First-principles data

## RuB2-type OsB2
r2SCAN+rVV10 results
V/N: 9.1 A^3/atom
measured: volume 9.18 Å³/atom (diffraction)

## D022 VNi3
optB88-vdW results
V/N: 11.2 A^3/atom
measured: volume 11.31 Å³/atom (diffraction)

## SrB6 (Pm-3m)
r2SCAN0 results
lattice parameter along the a axis: 4.179 Å
measured: a = 4.198 Å (CaB6 type, 300 K, X-ray diffraction)

## 3R-LaCuO2
optB88-vdW results
lattice parameter along the a axis: 3.849 Å
c-axis length: 17.048 Å
measured: a = 3.833, c = 17.092 Å (delafossite)

## Hg3Se2Br2 (C2/m)
HSE06 results
heat of formation: -0.48 eV per atom

## spinel CdCr2S4, structure relaxed with r2SCAN+rVV10
HSE06 results
remark: on the structure from r²SCAN+rVV10, of the electrons alone, at long wavelengths
index of refraction: 2.71
refractive index anisotropy (Δn): 0.000
measured: refractive index 2.97 (spinel, at 1500 nm, 298 K, ellipsometry)

## SrAl2O4 (P21)
HSE06 results
cell length b: 8.829 Å
unit-cell angle β: 93.53 degrees
measured: a = 8.444, b = 8.822, c = 5.16 Å (298 K, powder diffraction, on the paper's own axes)

## NaAlGe (P4/nmm)
revPBE+D3 results
longitudinal velocity of sound: 4.86 km s⁻¹
transverse elastic wave velocity: 2.78 km s⁻¹
θ_D: 336 K

## ferruccite (NaBF4) (Cmcm)
PBE results
computed electronic band gap: 7.77 eV

## Cs2KMnF6 (Fm-3m)
BEEF-vdW results
Mn spin magnetic moment m_s: 3.25 μ_B

## danburite (CaSi2B2O8)
r2SCAN+D3 results
electronic dielectric constant: 2.71

## rhombohedral B4C (R-3m)
RPBE results
stiffness matrix element C33: 511 GPa
stiffness matrix element C44: 143 GPa
stiffness matrix element C66: 190 GPa